{"compound": "Ti2NiSi", "space_group": "P4/mmm", "method": "HISS", "calculated band-gap energy [eV]": 0.00}
{"compound": "BaMg2Pb3S6", "space_group": "C2/m", "method": "RS-DDH", "calculated band-gap energy [eV]": 1.84}
{"compound": "AlZn2SbSO5", "space_group": "P1, no. 1", "method": "HSE06 hybrid DFT", "calculated band-gap energy [eV]": 2.41}
{"compound": "HfZr2VN4", "space_group": "P2/m, no. 10", "system": "cell parameters taken from HfZr2TaN4", "method": "r2SCAN meta-GGA", "calculated band-gap energy [eV]": 0.00}
{"compound": "Ba3Mg2As4", "space_group": "C2/m, no. 12", "method": "r2SCANh", "calculated band-gap energy [eV]": 0.34}
{"compound": "HfZr2Rh6Ga3", "space_group": "Immm, no. 71", "system": "P = 7.5 GPa", "method": "r2SCAN+D3(BJ)+SOC", "calculated band-gap energy [eV]": 0.00}
{"compound": "MgIr2Ga", "space_group": "P4/mmm", "system": "+0.75% biaxial strain in the (100) plane", "method": "GGA-PBEsol", "calculated band-gap energy [eV]": 0.00}
{"compound": "R-Nb2O5", "space_group": "C2/m", "system": "+2% uniaxial strain along [010], other dimensions held", "method": "GLLB-SC", "calculated band-gap energy [eV]": 4.49, "experiment": "unstrained Nb2O5 (amorphous): band gap = 3.4 eV"}
{"compound": "Ba2ZrSnO6", "space_group": "Fm-3m, no. 225", "method": "BEEF-vdW", "calculated band-gap energy [eV]": 3.71, "experiment": "BaZr0.5Sn0.5O3 (alloy, Pm-3m): band gap = 4.2 eV (UV-vis diffuse reflectance at room temperature)"}
{"compound": "InGeSb", "space_group": "R-3m, no. 166", "method": "HSE03", "calculated band-gap energy [eV]": 0.00}
{"compound": "Ag2Ga2SeSTe2", "space_group": "P1", "method": "HSE06 hybrid DFT", "calculated band-gap energy [eV]": 1.41}
{"compound": "zinc-blende BeS", "space_group": "F-43m", "system": "+2% biaxial strain in the (110) plane", "method": "r2SCAN+D3(BJ)-ATM", "calculated band-gap energy [eV]": 3.46, "experiment": "unstrained BeS (F-43m): band gap = 5.5 eV"}
{"compound": "La3GaO", "space_group": "Pm-3m, no. 221", "method": "mBEEF", "calculated band-gap energy [eV]": 0.00}
{"compound": "Li2SrS2", "space_group": "P-3m1", "method": "GGA-PBEsol", "calculated band-gap energy [eV]": 3.13}
{"compound": "hcp Re", "space_group": "P63/mmc", "method": "SG4", "calculated band-gap energy [eV]": 0.00, "experiment": "band gap = 0 eV (a metal, no gap)"}
{"compound": "Na5H4F", "space_group": "C2/m", "method": "r2SCAN+D4", "calculated band-gap energy [eV]": 4.50}
{"compound": "TiNi5Al4", "space_group": "P4/mmm, no. 123", "system": "cell parameters taken from ScNi5Al4", "method": "r2SCAN+rVV10", "calculated band-gap energy [eV]": 0.00}
{"compound": "Ga5PAs2Sb2", "space_group": "Imm2, no. 44", "method": "optB88-vdW", "remark": "doubtful: the gap is so narrow that the bands may be crossed or inverted", "calculated band-gap energy [eV]": 0.04}
{"compound": "Pb2Sn2HgTe5", "space_group": "Cm, no. 8", "method": "GGA-PBEsol", "calculated band-gap energy [eV]": 0.00}
{"compound": "BN (boron nitride)", "space_group": "F-43m, no. 216", "system": "uniaxial [111] strain of -0.5%", "method": "HSE06 hybrid DFT", "calculated band-gap energy [eV]": 5.91, "experiment": "unstrained BN (cubic, F-43m): band gap = 6.17 eV (single crystal, indirect, estimated from luminescence, cathodoluminescence)"}
{"compound": "BaRhSi3", "space_group": "Fmm2, no. 42", "method": "LAK", "calculated band-gap energy [eV]": 0.00}
{"compound": "LaLiSTe", "space_group": "R-3m, no. 166", "system": "ε_biax = +1.5% in the (10-10) plane", "method": "WC", "calculated band-gap energy [eV]": 2.01}
{"compound": "Rb2SeBr4", "space_group": "I4/mmm, no. 139", "system": "ε_biax = +1% in the (110) plane", "method": "GW (G0W0 from PBE)", "calculated band-gap energy [eV]": 3.83}
{"compound": "TaVSi2Sb2", "space_group": "P4mm", "method": "HSE06 hybrid DFT", "calculated band-gap energy [eV]": 0.00}
{"compound": "θ-alumina", "method": "DD-r2SCANH", "calculated band-gap energy [eV]": 8.45, "experiment": "band gap = 7.4 eV (θ)"}
{"compound": "La3FeNiAu2", "space_group": "Cm, no. 8", "method": "HSE06 hybrid DFT", "remark": "not the ground state", "calculated band-gap energy [eV]": 0.00}
{"compound": "ZrSn3Se8", "space_group": "R-3m, no. 166", "method": "rev-vdW-DF2", "calculated band-gap energy [eV]": 0.00}
{"compound": "ScZrRuAu", "space_group": "P4mm, no. 99", "method": "HSE12", "calculated band-gap energy [eV]": 0.00}
{"compound": "CdS (cadmium sulfide)", "space_group": "P42/mnm, no. 136", "method": "TASK", "calculated band-gap energy [eV]": 2.86, "experiment": "CdS (phase not stated): band gap = 2.42 eV (direct, bulk)"}
{"compound": "B5N2P2As", "space_group": "Imm2", "method": "TASK", "calculated band-gap energy [eV]": 1.23}
{"compound": "Sc2GaAlN4", "space_group": "P4/mmm, no. 123", "system": "P = 3 GPa", "method": "DFT-LDA", "calculated band-gap energy [eV]": 0.33}
{"compound": "MgZnO2", "space_group": "P4/nmm, no. 129", "system": "uniaxial [100] strain of +3%", "method": "revM11", "calculated band-gap energy [eV]": 9.85, "experiment": "Mg0.5Zn0.5O (alloy): band gap = 4.5 eV (film)"}